Computed values

At the r2SCAN meta-GGA level, NiSi₂P₃ (Cmc2₁) shows a formation energy of -0.27 eV/atom.

According to HSE06 hybrid DFT, HfNF (Pmmn) has a calculated least direct gap of 3.46 eV.

At the time-dependent LDA level, Ta₄TiC₅ (I4/m) shows a main peak of electron energy loss by TDDFT of 25.8 eV.

According to r2SCAN meta-GGA, La2MnPdO6 (R-3) has a density of 7.14 g/cm³ and a cohesive energy of 5.81 eV/atom.

According to a fit to the RPA's screening (on r²SCAN's bands), zinc-blende ZnSe (F-43m) has an inverse range of the screening of 1.22 Å⁻¹.

According to rev-vdW-DF2, AlScSe₃ (C2/m) has a volume of 24.4 Å³/atom.

According to r2SCAN meta-GGA, Nb2O4(TeO3) (C2) has an electronic permittivity of 5.24.

According to r2SCAN meta-GGA, AgC4N3 (Cmcm) has an electronic permittivity by r2SCAN of 2.57.

At the at 0 K, r²SCAN level, HgAgPS₄ (Pc) shows a largest clamped Pockels coefficient r of 7.94 pm/V, a largest clamped n³r over the permittivity along the field of 10.95 pm/V and a clamped n³r in the best direction of 140.1 pm/V.

According to r2SCAN meta-GGA, CsTl(NO3)2 (P-6m2) (remark: without LO-TO splitting) has a highest zone-center phonon of 1394 cm-1.

According to r²SCAN+rVV10, W₃Y₂O₁₂ (C2/c) has a magnetic moment of 0.00 μB/atom.

According to PBEsol with the coupling to phonons, ZnCuRa₂ (R3m) has a Sommerfeld coefficient γ of 8.38 mJ/(mol K²).

At the HSE06 hybrid DFT level, zinc-blende NaCl shows a calculated least direct gap of 6.29 eV. When NaCl (cubic, Fm-3m) is measured, the band gap is 8.8 eV.

At the r2SCAN meta-GGA level, Sr₂Ba (P3̄m1) shows a density of 2.90 g/cm³ and a cohesive energy of 1.86 eV/atom.

According to HSE06 hybrid DFT, SnHg₂Se₄ (Pmn2₁) has a volume of 30.0 Å³/atom. Experiment gives SnHg2Se4 (I-4) a volume of 27.55 Å³/atom (diffraction).

According to r2SCAN meta-GGA, the (110) surface plane of CdLi₂Ge (F4̄3m) has a surface energy of 0.61 J/m2.

According to r²SCAN+D4, AuBTe2 (Ibam) has a density of 7.89 g/cm³, an energy above competing phases of 179 meV/atom and a states at Fermi level of 0.01 per eV per atom.

According to DFT (PBEsol), NiYbGeH (P4/nmm) has a density of 9.42 g/cm³ and a states at Fermi level of 0.69 per eV per atom.

According to G0W0 with spin-orbit coupling, calcite-type GaBO3 (R-3c) has a calculated band gap of 7.26 eV.

At the r²SCAN+rVV10 level, BiTeIO₆ (P2₁) shows a magnetic moment of 0.00 μB/atom.

At the r2SCAN meta-GGA level, Sb₂AsO₈P (P2₁/m) shows a hole mass in the heaviest direction of 5.56 mₑ, a holes' distance to the next band at their edge of 0.02 eV, an electrons' least distance to the next band, among the states near their edge of 0.00 eV, a holes' least distance to the next band, among the states near their edge of 0.00 eV, a distance from the electrons' edge to the other spin's of 0.00 eV and a distance from the holes' edge to the other spin's of 0.00 eV.

At the r2SCAN meta-GGA level, VNaO₃ (Cc) shows a density of 3.69 g/cm³ and a cohesive energy of 5.30 eV/atom. As measured, VNaO3 (β, metamunirite, Pnma) has a density of 2.92 g/cm³ (calculated from unit cell, X-ray).

According to HSE06 hybrid DFT, Tl₂SeO₃ (C2/m) has a calculated band gap of 3.43 eV.

At the HSE06 hybrid DFT level, CO₃Cl₂ (Amm2) shows a calculated band gap of 2.65 eV.

At the r2SCAN meta-GGA level, L21 InZrPd₂ shows a formation energy of -0.75 eV/atom.

According to r²SCAN with independent particles and G0W0's gap, at long wavelengths, double perovskite TiCa₂SiO₆ has a long-wave birefringence by independent particles of 0.000 and a long-wave refractive index by independent particles of 2.02.

At the r²SCAN+rVV10 level, cubic antiperovskite Na₃HSe shows a volume of 17.9 Å³/atom.

According to DFT (PBEsol), MgPd2In (Fm-3m) has a volume of 16.3 Å³/atom.

At the r²SCAN+rVV10 level, AlCaSi (I4₁md) shows a volume of 21.8 Å³/atom.

At the r2SCAN meta-GGA level, Al₃BeTaC₄ (P3̄m1) shows a density of 5.47 g/cm³, an energy above competing phases of 157 meV/atom, a cohesive energy of 6.06 eV/atom and a states at Fermi level of 0.20 per eV per atom.

At the r²SCAN+D4 level, HfSe₂ (R3̄m) shows a highest vibration at Γ, without the longitudinal shift of 220 cm⁻¹.

At the DFT (PBEsol) level, Au₂PdO₄ (P4/m) shows a volume of 15.4 Å³/atom.